DFT (PBE) predicts that Cs3InBr6 (space group P21/c) has a formation energy from the elements of -1.46 eV atom⁻¹. DFT (r2SCAN) predicts that RbTiO2F (space group Pmm2) has a total magnetic moment per atom of 0.00 μB per atom. DFT (r2SCAN) gives LiBePO4 (space group I-4) a volumetric mass density of 2.67 g/cc and an atomization energy per atom of 5.55 eV atom⁻¹. When BiCrO3 (C2/c) is measured, the volume is 11.78 Å³/atom (7 K, diffraction). DFT (r2SCAN) gives monoclinic BiCrO3 an average volume per atom of 11.9 Å³/atom. r2SCAN+rVV10 gives IrTe6Cl3 (space group R-3c) an average volume per atom of 28.1 Å³/atom. r2SCAN+rVV10 gives Cs3Ca3H2Cl7 (space group P4/mmm) an average volume per atom of 28.1 Å³/atom. r2SCAN+rVV10 gives Tl2SrO4 (space group Fd-3m) a formation energy from the elements of -1.48 eV atom⁻¹. DFT (r2SCAN) gives LiCuF4 (space group I4/mcm) a total magnetic moment per atom of 0.00 μB per atom. DFT (HSE06) predicts that GaCrV2O6 (space group R3) (start: HSE06) has an energy gap Eg of the HSE06 starting point for one-shot GW of 2.62 eV. r2SCAN+rVV10 gives LiAg2TaTe4 (space group P-42m) an exfoliation energy normalised by in-plane area of 18.7 meV Å⁻². DFT (r2SCAN) predicts that Sc3Ir5B2 (space group P4/mbm) has a total magnetic moment per atom of 0.00 μB per atom. hybrid DFT (HSE06) gives NaPrTc2O6 (space group Pmn21) (remark: 4f levels left out) a computed energy gap of 2.57 eV. r2SCAN+U+rVV10 predicts that Cs3Fe2Cl7F2 (space group C2) has a formation energy from the elements of -1.91 eV atom⁻¹. In experiments on CdSe (F-43m), the band gap is 1.71 eV (zinc blende). hybrid DFT (HSE06) gives zincblende CdSe a computed energy gap of 1.52 eV. hybrid DFT (HSE06) predicts that RbHgScF6 (space group Pmmm) has a computed energy gap of 3.96 eV. DFT (PBE) gives RbNbN2 (space group I-42d) an average volume per atom of 20.1 Å³/atom. Experimentally, ZnO (P63mc) has a density of 5.67 g/cm³ (wurtzite, 300 K) and a cohesive energy of 3.76 eV per atom (wurtzite). DFT (PBE) predicts that B4 ZnO has a volumetric mass density of 5.48 g/cc, a formation energy ΔEcp relative to the most competing phases of -890 meV/atom and an atomization energy per atom of 3.54 eV atom⁻¹. r2SCAN+U+rVV10 gives CoPO3F (space group P63mc) a volumetric mass density of 3.86 g/cc and a formation energy ΔEcp relative to the most competing phases of 16 meV/atom. DFT (PBE) gives Ta2Os5SiB (space group Pmc21) a computed energy gap of 0.00 eV. As measured, Li2ZnGeS4 (Pc) has a volume of 19.84 Å³/atom (296 K, diffraction). hybrid DFT (HSE06) gives Li2ZnGeS4 (space group I-4) an average volume per atom of 20.2 Å³/atom. r2SCAN+U gives LiMnFeCl6 (space group Pnn2) a formation energy from the elements of -1.45 eV atom⁻¹. r2SCAN+U predicts that FeVO3F (space group Cc) has an average volume per atom of 10.4 Å³/atom. DFT (r2SCAN) gives Ti3VFe2P3 (space group Amm2) a largest local moment of 1.91 μB, a magnetic polarization J of 0.00 T, a magnitude of the spin polarisation of the Fermi-level density of states of 0.0 % and an energy of the lowest non-ferromagnetic order relative to the ferromagnetic state of -52.9 meV per magnetic atom. hybrid DFT (HSE06) predicts that KTaS2 (space group P63/mmc) has a computed direct band gap of 1.77 eV. r2SCAN+rVV10 predicts that Cs3Zn4Sb5O18 (space group P-1) has a K0 of 65 GPa. DFT (r2SCAN) gives ScIr2Si2 (space group P21/c) an average volume per atom of 14.8 Å³/atom. DFT (PBE) gives Eu2AsBr (space group R-3m) a total magnetic moment per atom of 3.50 μB per atom. DFT (r2SCAN) gives TlAgCa2O4 (space group Cmmm) an O p character at EF of 59 %. r2SCAN+rVV10 gives Cs3Ag4C16Cl7 (space group Pm) a formation energy from the elements of -0.60 eV atom⁻¹. r2SCAN+rVV10 predicts that paramelaconite (Cu4O3) has a current spin polarization along the optimal direction of 0.0 %, a maximal altermagnetic spin-splitting energy of 0.00 eV, an avg. altermagnetic splitting ΔE_avg of 0.000 eV and an energy by which the lowest altermagnetic ordering is favored over its best non-AM competitor of -9.6 meV per magnetic atom. DFT (r2SCAN) gives RbBrCl3 (space group I4/mmm) a volumetric mass density of 2.69 g/cc, a formation energy ΔEcp relative to the most competing phases of 69 meV/atom and an atomization energy per atom of 2.12 eV atom⁻¹. DFT (r2SCAN) predicts that Yb5Si3C (space group P63/mcm) has a formation energy from the elements of -0.48 eV atom⁻¹.